{"compound": "In2GaAs2Sb", "space_group": "P3m1", "system": "Zn substituting for Ga, 1 in 4", "method": "PBEsol", "substitution energy E_sub [eV]": 0.19}
{"compound": "3R-molybdenum disulfide", "space_group": "R3m", "system": "freestanding sheet, thickness 1 layer", "method": "non-SCC DFTB+LJ (tight binding)", "theoretical bandgap [eV]": 2.12}
{"compound": "LiNbO3-type magnesium metasilicate", "experiment": "MgSiO3 (perovskite, Pnma): shear modulus 175 GPa (298 K); MgSiO3 (phase not stated): Young's modulus 90 GPa (ceramic)", "method": "PBE", "harmonic average of the effective mass of holes over crystal directions [m_e]": 1.815, "Voigt–Reuss–Hill shear modulus [GPa]": 136.6, "VRH-averaged elastic modulus E [GPa]": 337.8, "elastic stiffness constant C11 [GPa]": 441.4, "elastic stiffness constant C12 [GPa]": 148.3}
{"compound": "α-silicon nitride", "space_group": "P31c", "experiment": "volume 10.49 Å³/atom (diffraction)", "method": "LDA", "volume per atom [Å3/atom]": 10.3}
{"compound": "CuAu-ordered Ga₂PAs", "system": "Si at the P position (SiP), biaxial ε_∥ = +1% on (001), 12.5% Si", "method": "PBE", "lattice parameter along the a axis [Å]": 4.017, "c-axis length [Å]": 5.591, "average distance from the impurity site to the 4 nearest atoms [Å]": 2.414, "volume change per atom [%]": 0.262}
{"compound": "Ba₂CdAs₂", "space_group": "Cmc2₁", "system": "(100) slab, slab thickness = 6.8 Å", "method": "r2SCAN", "surface energy per unit area [J m-2]": 0.81}
{"compound": "Ta₃B₂", "system": "(100) surface slab, ~9 Å thick", "method": "LDA", "average DOS within approximately ±0.2 eV of the Fermi level [states/eV per atom]": 0.532}
{"compound": "Sb₂Ga₂Se₄TeS", "space_group": "Pm", "method": "PBE", "average DOS within approximately ±0.4 eV of the Fermi level [states/eV per atom]": 0.235}
{"compound": "WMoSi4", "space_group": "C2/m", "system": "(100) surface, 3.9 Å film", "method": "PBE", "remark": "doubtful: it includes the strain energy of another functional's geometry", "surface energy per unit area [J m-2]": 2.34}
{"compound": "KHgSb", "space_group": "P63/mmc", "system": "(11-20) surface, 7.2 Å film", "method": "MACE-MPA-0 (machine-learned potential)", "surface energy per unit area [J m-2]": 0.32}
{"compound": "Ti₂Pt₆Si₇Ge", "space_group": "P1", "system": "far configuration", "method": "r2SCAN", "average DOS within approximately ±0.4 eV of the Fermi level [states/eV per atom]": 0.442, "energy change ΔE on forming the pair from isolated defects [eV]": -0.041}
{"compound": "iron palladium", "space_group": "R3̄m", "system": "Ag at the Pd position (AgPd), dopant: Ag, 25%", "method": "PBE", "average DOS within approximately ±0.4 eV of the Fermi level [states/eV per atom]": 0.927, "spin polarisation in the vicinity of the Fermi level [%]": -68.26, "total spin magnetic moment of the cell [μB]": 12.3, "maximum site-projected spin moment [μB]": 2.937}